Simulation summary

Q: What does r2SCAN+D3(BJ) give for 1T-SiTe2 in P-3m1, trigonal (uniaxial strain ∥ [11-20]: -3%)?
A: The atomic volume is 27.5 A^3/atom.

Q: What does PET-OMat-S (machine-learned potential) give for MnAuLi in I4mm?
A: The atomic volume is 15.7 A^3/atom.

Task: estimate the HSE06 result for AlAs3Ga4P2 in Imm2, orthorhombic (+2.4% biaxial strain in (010), no Poisson relaxation).
Answer: theoretical Eg 1.62 eV

Q: What does PBEsol give for CsLiS2Zn in I-4m2, tetragonal?
A: The theoretical Eg is 2.62 eV.

Q: What does HSE06 give for Be2Cd4HgMgTe8 in Imm2, orthorhombic (+2.4% [001]/[010] shear strain)?
A: The electron effective mass is 0.13 m0.

Q: What does HSE06+D3(BJ) give for Br2O in I41/amd, tetragonal (at 0.5 gigapascals)?
A: The theoretical Eg (direct) is 1.641 eV.

Q: What does r²SCAN give for Hf2Zr3N4 in P-3m1 (+3% biaxial strain in the (0001) plane, other dimensions held) (remark: doubtful: the average over energy may be far from the value at the Fermi level itself, and can even change the other way)?
A: The average DOS within approximately ±0.2 eV of the Fermi level is 0.433 states/eV per atom.

Q: What does r²SCAN give for Hf3In2Ta3 in I4mm, tetragonal?
A: The incompressibility is 133 GPa.

Q: What does rVV10 give for PbF4 in C2/c?
A: The atomic volume is 13.1 A^3/atom.
When PbF4 (I4/mmm) is measured, the volume is 14.48 Å³/atom (diffraction).

Task: estimate the HSE06 result for Pd7Cd in Fm-3m.
Answer: theoretical Eg 0.00 eV

Q: What does LDA give for Ge4Ni in P3121, trigonal (remark: doubtful: the average over energy may be far from the value at the Fermi level itself, and can even change the other way)?
A: The average DOS within approximately ±0.4 eV of the Fermi level is 0.381 states/eV per atom.

Q: What does r²SCAN give for S2Se2SnZr in Cm, monoclinic (-1.5% isotropic strain within the (010) plane)?
A: The E_strain is 3.209 meV/atom and the mean in-plane stress σ∥ (positive = tensile) is -1.296 GPa.

Task: estimate the PBEsol result for FeGe3Ir4Sr2 in P-4m2, tetragonal (uniaxial strain ∥ [110]: -1.5%).
Answer: avg. transverse strain εT 0.487 %

Q: What does PBEsol give for CoTa in Pmma, orthorhombic (using the TaIr cell parameters)?
A: The theoretical Eg is 0.00 eV.

Task: estimate the PBEsol result for orthorhombic PW.
Answer: ΘD (elastic) 444.4 K
In experiments on it, the Debye temperature is 472 K (single crystal, calorimetric, low-temperature specific heat).

Task: estimate the HSE06 result for Ba8GeP8Sn3 in P1, triclinic.
Answer: theoretical Eg 0.86 eV

Q: What does PBEsol give for Ir4Pd3V in I4/mmm, tetragonal (using the VIr4Ni3 cell parameters)?
A: The average DOS within approximately ±0.2 eV of the Fermi level is 0.758 states/eV per atom, the isotropic shear modulus μ (Hill approximation) is 215.7 GPa, the Hill Young's modulus EH is 565.2 GPa, the second-order elastic constant C11 is 705.2 GPa, the second-order elastic constant C12 is 344.2 GPa and the second-order elastic constant C13 is 418.0 GPa.

Task: estimate the r²SCAN result for Ga5N2P3 in R3m, rhombohedral.
Answer: a-axis lattice constant 3.602 Å, c lattice constant 44.20 Å, ρ 4.711 g/cm^3 and average nearest-neighbor distance 2.130 Å

Q: What does GFN1-xTB (tight binding) give for HgPb3Te4 in P-1, triclinic (P-1 ordered phase) (remark: doubtful)?
A: The atomic volume is 29.5 A^3/atom.

Task: estimate the PET-OMat-S (machine-learned potential) result for FeCo2Pt5 in Imma.
Answer: E_form -0.14 eV per atom

Task: estimate the PBEsol result for Al4CuPt3 in Pmmm, orthorhombic.
Answer: E_form -0.77 eV per atom

Q: What does HSE06 give for B6Lu2Mg in P6/mmm, hexagonal (P6/mmm ordering, 67% unlike pairs)?
A: The theoretical Eg is 0.00 eV.

Task: estimate the SevenNet-0 (machine-learned potential) result for Bi8O2Se3Te in Pm, monoclinic (remark: doubtful: it includes the strain energy of another functional's geometry).
Answer: E_form -0.37 eV per atom

Q: What does r²SCAN give for CuNiYZn in R3m, rhombohedral (uniaxial strain ∥ [11-20]: -1%)?
A: The avg. transverse strain εT is 0.352 %.

Task: estimate the BLYP result for Bi5InSr2 in Cmmm, orthorhombic (remark: without LO-TO splitting).
Answer: highest-frequency Γ mode without LO–TO splitting 99 1/cm

Q: What does PBEsol give for Ag3Ga2Se6Y in I-4, tetragonal?
A: The electron effective mass is 0.14 m0.

Q: What does mBEEF give for O4PtSn in Cmmm, orthorhombic (-1.5% isotropic strain within the (100) plane)?
A: The E_strain is 11.68 meV/atom and the mean in-plane stress σ∥ (positive = tensile) is -9.903 GPa.

Q: What does HSE06 give for CGe3Si4 in P3m1, trigonal?
A: The E_form is 0.32 eV per atom.

Task: estimate the SOGGA result for Ti5Pt3Ni2Ge5 in C2 (at 5 GPa).
Answer: atomic volume 15.7 A^3/atom

Task: estimate the r2SCAN+D3(BJ) result for Se in C2/c (remark: doubtful: it relaxed to a cell whose proportions differ from the given one's by over 8%).
Answer: reciprocal of the direction-averaged inverse hole effective mass 0.507 m0
Experiment gives Se (trigonal, P3121) a hole mass of 1.4 m_e (density-of-states).

Task: estimate the vdW-DF3-opt2 result for Hg3N4W in I-42m, tetragonal.
Answer: average DOS within approximately ±0.2 eV of the Fermi level 0.175 states/eV per atom

Task: estimate the PBEsol result for cubic Br6K2Te in Fm-3m, cubic (uniaxial strain ∥ [001]: -1%).
Answer: electron effective mass 0.34 m0